DFT results

## WMoN2 [#164], -4.5% uniaxial strain along [1-100]
PBE results
a: 2.772 Å
c-axis length: 5.800 Å
mass density: 12.86 g/cm^3
⟨d_NN⟩: 2.170 Å
shortest center-to-vertex distance in the Mo coordination polyhedron: 2.173 Å
longest Mo–neighbour distance in the first coordination sphere: 2.188 Å

## Co2Ni2SiGe3 [#6], -0.8% biaxial strain in the (001) plane
r2SCAN results
average DOS within approximately ±0.2 eV of the Fermi level: 0.335 states/eV per atom

## Pt2Pd3Ge2V3 [P3m1]
PET-OMat-S (machine-learned potential) results
minimum optical phonon frequency ω_min at the Γ point (imaginary modes negative): 41.63 cm-1

## WMoS2Se2 [#187], +0.5% biaxial strain in the (0001) plane
PBE+D3(BJ) results
strain energy per atom: 0.731 meV/atom
mean in-plane stress (negative in compression): 1.262 GPa

## TiSiO4 [C2/m]
r2SCAN results
shortest center-to-vertex distance in the Ti coordination polyhedron: 1.880 Å
longest Ti–neighbour distance in the first coordination sphere: 1.958 Å

## theta-Al2O3, +2% uniaxial strain along [001]
HSE06@PBE results
computed band gap: 6.37 eV
observed: unstrained Al2O3 (θ, C2/m): band gap 7.4 eV

## Ni2PdSn [#216], on the lattice of Ni2CuSn
r2SCAN+rVV10 results
total magnetic moment per atom: 0.00 μ_B/atom

## ZrGa2-type TiAl2, +1.5% uniaxial strain along [001]
PET-OMat-S (machine-learned potential) results
minimum optical phonon frequency ω_min at the Γ point (imaginary modes negative): 199.3 cm-1

## TaTi3Si4 [Pmmm], +1.6% uniaxial strain along [100]
LDA results
volume per atom: 14.3 Å3/atom

## ZrMoN2 [#166]
TPSS results
average DOS within approximately ±0.2 eV of the Fermi level: 0.520 states/eV per atom
mean Fermi speed: 4.824 10⁵ m/s

## HfPtSi2 [#47]
PBEsol results
mass density: 11.75 g/cm^3
⟨d_NN⟩: 2.699 Å
a: 3.624 Å
b-axis length: 4.000 Å
c-axis length: 4.189 Å
mean distance d_avg of the 12 nearest atoms from the Hf site: 2.788 Å

## Na3AsSe4 [#217]
GW (G0W0 from PBE) results
computed band gap: 1.66 eV

## Cu6SnSb [#25], +3% uniaxial strain along [001]
PET-OMAD-S (machine-learned potential) results
volume per atom: 14.2 Å3/atom

## B2 MnPt [Pm-3m]
PBE results
remark: not the ground state
volume per atom: 15.4 Å3/atom
observed: MnPt (P4/mmm): volume 14.66 Å³/atom (diffraction)

## BaAl2SnO6 [#146]
BLYP results
direction-averaged hole mass m_h (harmonic mean): 1.399 m₀

## TiNbSi4 [#38]
PBEsol results
a: 3.577 Å
b-axis length: 3.524 Å
c-axis length: 13.58 Å
mass density: 4.912 g/cm^3
⟨d_NN⟩: 2.502 Å
shortest center-to-vertex distance in the Ti coordination polyhedron: 2.565 Å

## La2NiZnSb4 [P-4m2]
PBEsol results
formation energy: -0.75 eV/atom

## roquesite (CuInS2), +1.5% uniaxial strain along [110], other dimensions held
PBEsol results
⟨d_NN⟩: 2.348 Å
shortest center-to-vertex distance in the In coordination polyhedron: 2.493 Å
longest In–neighbour distance in the first coordination sphere: 2.498 Å

## RuRhAl [#47]
r2SCAN results
average DOS within approximately ±0.2 eV of the Fermi level: 1.232 states/eV per atom
mean Fermi speed: 3.111 10⁵ m/s
largest local spin magnetic moment μ_spin: 0.023 μ_B

## 1T-SnSSe
LDA results
single-crystal elastic constant C13: 25.86 GPa
single-crystal elastic constant C33: 39.85 GPa
single-crystal elastic constant C44: 14.80 GPa
Poisson's ratio ν_H in the Hill approximation: 0.269

## HfTi2VO8 [#47], +2% uniaxial strain along [001]
r2SCAN results
total magnetic moment per atom: 0.08 μ_B/atom

## W2SeTe3 [P3m1], -0.8% biaxial strain in the (0001) plane
LDA results
computed band gap: 0.57 eV

## CoFe [#65]
PBE results
average DOS within approximately ±0.2 eV of the Fermi level: 0.856 states/eV per atom
DOS spin polarization near E_F: -65.42 %
largest local spin magnetic moment μ_spin: 2.589 μ_B
total-energy difference E − E_R-3m: -80.11 meV/atom
observed: CoFe (Pm-3m): ordered moment 2.9 μB (for Fe)

## GeSi3 [R3m]
GW (G0W0 from PBE) results
computed lowest direct bandgap: 1.674 eV

## NaMnAs [#129], +6.75% shear strain between [110] and [001]
PBE results
largest local spin magnetic moment μ_spin: 3.427 μ_B
strain energy per atom: 6.547 meV/atom
shear component of the stress tensor: 1.560 GPa
observed: unstrained NaMnAs (P4/nmm): ordered moment 4.01 μB (for Mn, at 14 K, by neutron diffraction)

## Sn3Si3P8 [#174], at 1 GPa
PBEsol results
a: 10.09 Å
c-axis length: 3.839 Å
mass density: 3.375 g/cm^3
⟨d_NN⟩: 2.325 Å
shortest center-to-vertex distance in the Si coordination polyhedron: 2.231 Å
longest Si–neighbour distance in the first coordination sphere: 2.297 Å

## LaLuAl2O6 [#121], at 1.5 GPa
r2SCAN results
volume per atom: 10.3 Å3/atom

## SnSi9 [#44]
PET-OMat-S (machine-learned potential) results
volume per atom: 21.7 Å3/atom

## TlBiS2 [#166], on the lattice of TlInS2
PBE results
average DOS within approximately ±0.2 eV of the Fermi level: 0.044 states/eV per atom

## W2Se3S [Cm], +1.6% biaxial strain in the (001) plane
r2SCAN+D3(BJ) results
strain energy per atom: 7.683 meV/atom
mean in-plane stress (negative in compression): 3.837 GPa

## Ru5Ir [R32]
MACE-MPA-0 (machine-learned potential) results
isotropic shear modulus μ (Hill approximation): 224.2 GPa
Hill-averaged Young's modulus: 561.3 GPa
single-crystal elastic constant C11: 719.4 GPa
single-crystal elastic constant C12: 219.6 GPa
single-crystal elastic constant C13: 212.4 GPa
single-crystal elastic constant C33: 667.8 GPa

## WPbSi2O8 [#44], at 5 GPa
PET-OMat-S (machine-learned potential) results
volume per atom: 10.5 Å3/atom